Simulation summary

DFT-PBE gives stetindite (CeSiO4) a bulk modulus B of 147 GPa. When CeSiO4 (I41/amd) is measured, the bulk modulus is 171 GPa (zircon, powder, 300 K, high-pressure synchrotron XRD).
DFT-HSE06 gives Tl2AgGaF6 (thallium silver gallium fluoride) (Fm-3m) a calculated energy band gap of 4.57 eV.
DFT-r2SCAN gives Mn2OSe (I-42d) a formation energy with respect to competing phases of 19 meV atom⁻¹.
r2SCAN+U gives Na4NiTaO6 (sodium nickel tantalum oxide) (C2) (remark: the magnetic order is undecided) a net spin moment of 0.00 μ_B/atom.
r2SCAN+rVV10 predicts that ordered MnSe0.4S0.6 (R3m) has an E_form of -1.01 eV atom⁻¹.
DFT-HSE06 gives ZrTeO4 (P2/c) a calculated smallest direct band-gap energy Eg,dir of 3.83 eV.
DFT-r2SCAN gives CuPdF6 (P-1) a cell volume per atom of 11.9 A^3/atom.
r2SCAN+U gives FeCr2O6 (P42/mnm) an E_form of -1.77 eV atom⁻¹.
DFT-r2SCAN predicts that LiTl2AlF6 (lithium thallium aluminum fluoride) (P4/mmm) has an E_form of -2.94 eV atom⁻¹.
DFT-r2SCAN gives BaAlBO4 (P6_3) a calculated density of 4.46 g/cm3, a formation energy with respect to competing phases of 28 meV atom⁻¹ and an energy of cohesion of 6.40 eV atom⁻¹.
DFT-PBE gives MnSe (manganese selenide) (P4/nmm) a net spin moment of 0.00 μ_B/atom.
DFT-PBE predicts that RbVF3 (rubidium vanadium fluoride) (P6_3/mmc) has an E_form of -2.60 eV atom⁻¹.
r2SCAN+rVV10 gives SnBr2 (tin bromide) (C222_1) a cell volume per atom of 33.7 A^3/atom.
r2SCAN+D4 gives Ge3Te2Se (P31m) a calculated density of 5.11 g/cm3 and a D(EF) of 0.045 per eV per atom.
DFT-PBE predicts that LaCo2Ge2 (lanthanum cobalt germanide) (I4/mmm) has a maximum on-site magnetic moment of 0.45 Bohr magnetons, a magnetisation μ0M of 0.00 T, a Fermi-level spin polarization magnitude of 0.0 % and a min(E_non-FM) − EFM of -1 meV per magnetic atom.
r2SCAN+rVV10 gives CaCdSb2 (calcium cadmium antimonide) (P2_1/m) a calculated energy band gap of 0.00 eV.